{"compound": "Ca₂AuO₂Cl", "space_group": "R-3m, No. 166", "system": "(0001)-plane biaxial strain: +2%, cell clamped out of plane", "method": "MS0", "remark": "doubtful", "hole mass (harmonic mean over directions) [m_e]": 7.493}
{"compound": "InGaS₃", "space_group": "Cmc2₁, No. 36", "system": "+2.4% biaxial strain parallel to (010)", "method": "rev-vdW-DF2", "remark": "doubtful", "hole mass (harmonic mean over directions) [m_e]": 0.766}
{"compound": "CaZnAsI", "space_group": "R-3m", "method": "SOGGA", "electron effective mass [m_e]": 0.13}
{"compound": "LiNiGa₆", "space_group": "P4/mmm, No. 123", "method": "hybrid DFT (HSE06)", "volume [Å³/atom]": 17.2}
{"compound": "Ir7Sb", "space_group": "Fm-3m", "method": "GFN1-xTB (tight binding)", "remark": "without LO-TO splitting", "highest zone-center phonon [cm-1]": 221}
{"compound": "In4AlAsSb4", "space_group": "R3m", "method": "rMS-RPBEl", "density of states within about 0.2 eV of the Fermi level [states/eV per atom]": 0.035}
{"compound": "Mg₈S₃Se₄Te", "space_group": "P4/mmm, No. 123", "method": "DFT (PBEsol)", "hole mass (harmonic mean over directions) [m_e]": 0.463}
{"compound": "KSbSe₂", "space_group": "P4/mbm, No. 127", "expt.": "KSbSe2 (P-1): volume 30.48 Å³/atom (diffraction)", "method": "DFT (PBEsol)", "volume [Å³/atom]": 27.7}
{"compound": "TiMoCo₄Ag₂", "space_group": "P-4m2, No. 115", "method": "PBEsol+DMFT", "largest lasting moment of a d shell in the paramagnet [μB]": 0.172, "largest instantaneous moment of a d shell [μB]": 1.798, "mass enhancement of the quasiparticles": 1.349}
{"compound": "Nb₃VSe₁₀", "space_group": "Pm, No. 6", "system": "+1% biaxial strain parallel to (001)", "method": "HSE03", "theoretical band gap [eV]": 0.26}
{"compound": "NiIr₂Cu₃", "space_group": "Pmmm, No. 47", "method": "DFT (r2SCAN)", "elastic Debye temperature [K]": 344.7}
{"compound": "CdPbO₃", "space_group": "R-3, No. 148", "method": "hybrid DFT (HSE06)", "theoretical band gap [eV]": 1.24}
{"compound": "Nb4Mn", "space_group": "I4/m", "method": "DFT (r2SCAN)", "theoretical band gap [eV]": 0.00}
{"compound": "Cs₃NbO₈", "space_group": "I-42m, No. 121", "system": "lattice fixed to that of Rb₃NbO₈", "method": "hybrid DFT (HSE06)", "electron effective mass [m_e]": 1.67}
{"compound": "MnCo₇", "space_group": "Fm-3m, No. 225", "system": "under 9 GPa pressure", "method": "OFR2", "density of states within about 0.2 eV of the Fermi level [states/eV per atom]": 1.235, "spin polarisation near the Fermi level [%]": -19.63, "largest spin moment on one atom [μB]": 2.207}
{"compound": "8H-ZnS", "space_group": "P6₃mc, No. 186", "expt.": "ZnS (phase not stated): hole mass 0.58 m_e", "method": "N12", "hole mass (harmonic mean over directions) [m_e]": 0.454}
{"compound": "TaMoS₂Te₂", "space_group": "R3m, No. 160", "method": "PBEsol+DMFT", "largest lasting moment of a d shell in the paramagnet [μB]": 0.077, "largest instantaneous moment of a d shell [μB]": 1.776, "mass enhancement of the quasiparticles": 1.002}
{"compound": "tetragonal SiS2", "space_group": "I-42d", "system": "+3.6% shear strain between [110] and [001]", "method": "PET-MAD-S 1.6 (machine-learned potential)", "energy relative to the unstrained cell [meV/atom]": 3.227, "shear stress [GPa]": 1.278}
{"compound": "C₄H₅N₃O₂", "space_group": "P1, No. 1", "method": "DD-r²SCANH", "theoretical smallest direct gap [eV]": 5.051}
{"compound": "NaEuAg2Cu2Ge4", "space_group": "C222", "method": "DFT (PBEsol)", "remark": "doubtful", "spin polarisation near the Fermi level [%]": 43.64}
{"compound": "La₂CrAlO₆", "space_group": "P4/mmm, No. 123", "method": "AM05", "remark": "not the ground state", "volume [Å³/atom]": 11.1}
{"compound": "B2 NiMn", "system": "-0.5% biaxial strain parallel to (001)", "method": "DFT (r2SCAN)", "mean in-plane stress, positive in tension [GPa]": -0.692}
{"compound": "ZrCo5", "space_group": "F-43m", "method": "DFT (PBEsol)", "formation energy [eV/atom]": -0.15}
{"compound": "MnI₃", "space_group": "P6₃/mcm, No. 193", "system": "up-up-down-down antiferromagnetic order", "method": "BEEF-vdW", "density of states within about 0.4 eV of the Fermi level [states/eV per atom]": 0.788, "largest spin moment on one atom [μB]": 3.857, "energy relative to the parallel start [meV per Mn atom]": 19.07}